DFT results

According to r2SCAN+rVV10, BaV2O6 (P-31m) has a formation enthalpy of -2.79 eV/atom. In the lab, BaV2O6 (C222) shows a formation enthalpy of -2282 kJ/mol, or -2.6279 eV/atom (298 K). According to DFT (LDA), a (131) slab of LiSrPd4 (Cmmm) has an E_surf of 1.34 J/m2. At the RPBE level, the (001) surface of NdNiRuGe2 (P4/nmm) shows a DFT (RPBE) adsorption energy for C* of 2.61 eV, a DFT (RPBE) adsorption energy for O* of -0.78 eV and a difference in energy of adsorption (C minus O) at the GGA-RPBE level of 3.39 eV. At the r2SCAN+rVV10 level, TlZr3N2 (P6_3/mmc) shows a formation enthalpy of -1.43 eV/atom. According to DFT-r2SCAN, the neutral point defect V_Si in BaSi7N10 (Pc) (Si-rich conditions) has an energy of formation of 10.25 eV. According to DFT-r2SCAN, SiB2O5 (C2) has a volumetric mass density of 1.90 g/cm^3, an energy relative to competing phases of 33 meV atom⁻¹ and a cohesive energy of 6.60 eV/atom. At the DFT-r2SCAN level, post-perovskite NaMgF3 shows a weighted surface energy of the Wulff shape of 0.64 J/m2, a degree of flatness of the equilibrium particle shape of 1.04, an elongation of the equilibrium crystal habit of 1.19 and a ΔE_f (5 nm particle) of -3.425 eV/atom. At the DFT-r2SCAN level, TiTaC2 (R-3m) shows a V/N of 10.6 Å3/atom. According to our DFT code (PBE), the type-B NiSi2/Si interface with 1/3 ML Ge in plane 1 and a doping concentration of 2.5 × 10²⁰ cm⁻³ has a Φ_Bn of 0.433 eV, an ideal work of separation of 2.27 J/m2, an energy depth of E_F within the slab's own electronic bands of 0.00 eV and a log₁₀ ρ_c,p of -8.95 Ω cm². At the VASP (PBE, rigid bands) level, the F–Ge2–Br nanosheet at a strain of −0.01 and a 2D electron density of 1.25×10¹⁷ m⁻² shows a ΔE_g (Stark) of 14 meV. According to DFT-r2SCAN, Ni2Cu5Zn4 (C2/m) has a formation enthalpy of -0.12 eV/atom. At the r2SCAN+rVV10 level, YRu2Ge2 (I4/mmm) shows a volumetric mass density of 8.29 g/cm^3, an energy relative to competing phases of -81 meV atom⁻¹, a cohesive energy of 5.88 eV/atom and an electronic density of states at the Fermi level N(E_F) of 0.45 per eV per atom. At the DFT code (r2SCAN) level, 10^17.55 cm⁻³ Al-doped 4H-SiC from growth at 1500 °C and anion share 0.8 shows a decimal logarithm of the hole number density per cubic centimetre of 17.13 and a supersaturation in energy terms of -1.43 eV. At the DFT-r2SCAN level, TiCu2P2 (P-3m1) shows a V/N of 14.2 Å3/atom. At the DFT code (r2SCAN) level, a crystal of ZnSe grown at anion share 1 and a temperature of 850 °C, with lithium doping of 10^18.3 per cm³ shows a decimal logarithm of the hole number density per cubic centimetre of 18.03 and a supersaturation in energy terms of -0.774 eV. At the DFT-PBEsol level, Ag11Bi (C2/m) shows a V/N of 17.8 Å3/atom. At the r2SCAN+rVV10 level, Ag2CrO4 (Fddd) shows a formation enthalpy of -1.18 eV/atom. In the lab, Ag2CrO4 (Pnma) shows a formation enthalpy of -712 kJ/mol, or -1.05 eV/atom (298 K). According to r2SCAN+rVV10, a (111) slab of Ca2NiPd (Fm-3m) has an E_surf of 1.07 J/m2. According to DFT-r2SCAN, Pt3Au2 (P-3m1) (remark: the magnetic order is undecided) has a largest atomic magnetic moment of 0.15 μ_B, a magnetic polarization J of 0.04 T, an absolute DOS spin polarization at E_F of 10 % and a lowest energy among non-FM spin configurations, referenced to FM of 0.7 meV per magnetic atom. At the DFT-r2SCAN level, NaGdCu2P2 (P-3m1) shows a V/N of 18.1 Å3/atom. At the DFT-PBE level, a (221) slab of Ca3Pb (Pm-3m) shows an E_surf of 0.59 J/m2. At the DFT-r2SCAN level, V2MoO8 (Cm) shows a V/N of 13.3 Å3/atom. As measured, V2MoO8 (Cmm2) has a volume of 13.18 Å³/atom (diffraction). According to DFT-r2SCAN, MgBe15S16 (I-43m) has a volumetric mass density of 2.34 g/cm^3 and an energy relative to competing phases of 24 meV atom⁻¹. According to r2SCAN+rVV10, a (103) slab of LuOs2As2 (I4/mmm) has an E_surf of 1.15 J/m2. At the r2SCAN+rVV10 level, BaIn2As2 (P6_3/mmc) shows a V/N of 29.9 Å3/atom. At the PET-MAD, by classical dynamics level, Li3(SO4)Cl (P4/nmm) (element: Li, temperature: 600, vacancies: 2) shows a log₁₀ D*(Li) (value or upper bound, 600 K, 2% Li vacancies, uMLIP MD) of -5.81 cm²/s, a log σ_ion (or upper bound) for Li from uMLIP MD at T = 600 K and 2% Li-site vacancy concentration of -0.68 S/cm and an activation energy of lithium self-diffusion with 2% vacancies on the lithium sublattice from molecular dynamics with a universal machine-learning interatomic potential of 0.46 eV. According to DD-RSH-CAM, with the vacuum from r2SCAN+rVV10, the (0001) surface of Cs2O (P-3m1) has an ionisation potential of the most stable crystal face calculated with DD-RSH-CAM of 2.82 eV and an E_vac − E_CBM (DD-RSH-CAM) of -0.72 eV. In the lab, Cs2O (phase not stated) shows an electron affinity of 0.6 eV (layer in Ag-O-Cs photocathode). At the r2SCAN ΔSCF with a full core hole level, the HO-Si-S-Si(O)(O)-NH2 dimer structure at a strain of +0.5% shows an O 1s binding energy shift of -0.78 eV and a Si 2p binding energy shift of the right atom of 3.36 eV. At the DFT-r2SCAN level, BN: monolayer hexagonal BN with 3 C and 1 O added, and 3 B removed, structure 3619e6 shows an energy relative to the initial configuration of -3.01 eV. According to DFT-r2SCAN, the (110) surface of Pt5Si2 (C2/c) has an E_surf of 1.54 J/m2. According to DFT-r2SCAN, NaReN2 (P6_3/mmc) has a theoretical VBM–CBM gap of 0.44 eV. At the DFT-HSE06 level, cubic perovskite CsCaCl3 (Pm-3m) shows a theoretical VBM–CBM gap of 6.76 eV.